Within DFT (r2SCAN), chalcopyrite lithium indium telluride is found to have a theoretical density of 4.687 g/cm3, a ⟨dNN⟩ of 2.779 angstrom, a unit cell dimension a of 6.492 angstrom, a c-axis lattice parameter of 12.67 angstrom and a mean bond length between the Li site and its 4 nearest neighbours of 2.769 angstrom. In the lab, LiInTe2 (I-42d) shows a density of 4.87 g/cm³ (tetragonal) and a = 6.398, c = 12.46 Å.
Within DFT (PBEsol), InLa₇ [Fm-3m, cubic] (uniaxial strain ε = +1.5% along [110]) is found to have a theoretical density of 7.085 g/cm3, a ⟨dNN⟩ of 3.546 angstrom, a shortest La–neighbor distance in the first coordination shell of 3.546 angstrom, a first-shell La bond distance (max.) of 3.603 angstrom and an avg. transverse strain εT of -0.392 %.
Within hybrid DFT (HSE06), HgMgS₂SeZn [Pm, monoclinic] is found to have a theoretical density of 5.020 g/cm3, a ⟨dNN⟩ of 2.450 angstrom, a unit cell dimension a of 7.049 angstrom, a b-axis lattice constant of 4.060 angstrom, a c-axis lattice parameter of 10.29 angstrom and an angle between the a and c axes of the conventional cell of 103.2 °.
Within DFT (r2SCAN), ordered In₀.₇₅Ga₀.₂₅P [Amm2, orthorhombic] is found to have a theoretical density of 4.588 g/cm3, a ⟨dNN⟩ of 2.462 angstrom, a unit cell dimension a of 4.095 angstrom, a b-axis lattice constant of 8.197 angstrom, a c-axis lattice parameter of 11.60 angstrom and a mean bond length between the P site and its 4 nearest neighbours of 2.511 angstrom.
BGa₅P₆ [Pmm2, orthorhombic] was studied in DFT (r2SCAN), where its theoretical density equals 4.044 g/cm3, its ⟨dNN⟩ equals 2.231 angstrom, its unit cell dimension a equals 3.738 angstrom, its b-axis lattice constant equals 11.27 angstrom, its c-axis lattice parameter equals 5.315 angstrom and its d_avg (P site to first-shell neighbours) equals 2.281 angstrom.
ScGa2N3 [Immm] was studied in DFT (r2SCAN), where its theoretical density equals 6.160 g/cm3, its ⟨dNN⟩ equals 2.111 angstrom, its unit cell dimension a equals 3.049 angstrom, its b-axis lattice constant equals 4.422 angstrom, its c-axis lattice parameter equals 9.055 angstrom and its mean bond length between the Ga site and its 6 nearest neighbours equals 2.148 angstrom.
Within DFT (r2SCAN), ordered Mg₀.₂₅Zn₀.₇₅O [P-43m, cubic] (uniaxial strain ε = -4.5% along [001]) is found to have a theoretical density of 5.021 g/cm3, a ⟨dNN⟩ of 1.964 angstrom, a shortest O–neighbor distance in the first coordination shell of 1.957 angstrom, a first-shell O bond distance (max.) of 1.977 angstrom and an avg. transverse strain εT of 1.963 %.
cesium oxide (Cs₂O) [Fm-3m, cubic] was studied in DFT (r2SCAN), where its theoretical density equals 4.998 g/cm3, its ⟨dNN⟩ equals 3.121 angstrom, its unit cell dimension a equals 7.208 angstrom and its mean bond length between the Cs site and its 4 nearest neighbours equals 3.121 angstrom. In experiments on Cs2O (R-3m), the density is 4.65 g/cm³.
CGe₂Si₃ [Imm2, orthorhombic] was studied in DFT (r2SCAN), where its theoretical density equals 3.947 g/cm3, its ⟨dNN⟩ equals 2.078 angstrom, its unit cell dimension a equals 3.609 angstrom, its b-axis lattice constant equals 10.93 angstrom, its c-axis lattice parameter equals 5.154 angstrom and its average distance from Si to the nearest atom equals 1.959 angstrom.
sodium hydrosulfide (NaHS) [I4/m, tetragonal] was studied in DFT (r2SCAN), where its theoretical density equals 1.784 g/cm3, its ⟨dNN⟩ equals 1.864 angstrom, its unit cell dimension a equals 7.306 angstrom, its c-axis lattice parameter equals 7.823 angstrom and its mean bond length between the Na site and its 4 nearest neighbours equals 2.884 angstrom. In experiments on NaHS (R-3m), the density is 1.79 g/cm³ (given as specific gravity).
Ag₂Br₃Cs [Immm, orthorhombic] was studied in hybrid DFT (HSE06), where its theoretical density equals 4.894 g/cm3, its ⟨dNN⟩ equals 2.908 angstrom, its unit cell dimension a equals 4.701 angstrom, its b-axis lattice constant equals 5.967 angstrom, its c-axis lattice parameter equals 14.23 angstrom and its d_avg (Br site to first-shell neighbours) equals 2.844 angstrom.
Within DFT (r2SCAN), Mo₄Zr [R-3m, rhombohedral] is found to have a theoretical density of 9.478 g/cm3, a ⟨dNN⟩ of 2.729 angstrom, a unit cell dimension a of 4.535 angstrom, a c-axis lattice parameter of 14.02 angstrom and a mean bond length between the Zr site and its 8 nearest neighbours of 2.818 angstrom.
Within DFT (r2SCAN), AlBiGa₂In₃P₅ [Cm, monoclinic] is found to have a theoretical density of 4.902 g/cm3, a ⟨dNN⟩ of 2.448 angstrom, a unit cell dimension a of 15.27 angstrom, a b-axis lattice constant of 4.103 angstrom, a c-axis lattice parameter of 9.820 angstrom and an angle between the a and c axes of the conventional cell of 105.5 °.
Within DFT (r2SCAN), CuRh₂RuTa₈ [I4/mmm, tetragonal] is found to have a theoretical density of 15.22 g/cm3, a ⟨dNN⟩ of 2.757 angstrom, a unit cell dimension a of 4.563 angstrom, a c-axis lattice parameter of 19.06 angstrom and a mean bond length between the Ta site and its 14 nearest neighbours of 2.968 angstrom.
Within DFT (r2SCAN), ordered Mg₀.₇₅Cd₀.₁₂₅Zn₀.₁₂₅ [I4/mmm, tetragonal] is found to have a theoretical density of 3.199 g/cm3, a ⟨dNN⟩ of 2.997 angstrom, a unit cell dimension a of 4.515 angstrom, a c-axis lattice parameter of 16.48 angstrom and a mean bond length between the Cd site and its 8 nearest neighbours of 2.937 angstrom.
Within DFT (r2SCAN), Al₃Ni₂ [I4/mmm, tetragonal] is found to have a theoretical density of 5.283 g/cm3, a ⟨dNN⟩ of 2.455 angstrom, a unit cell dimension a of 2.956 angstrom, a c-axis lattice parameter of 14.27 angstrom and a mean bond length between the Ni site and its 8 nearest neighbours of 2.490 angstrom. As measured, Al3Ni2 (hexagonal, P-3m1) has a density of 4.76 g/cm³.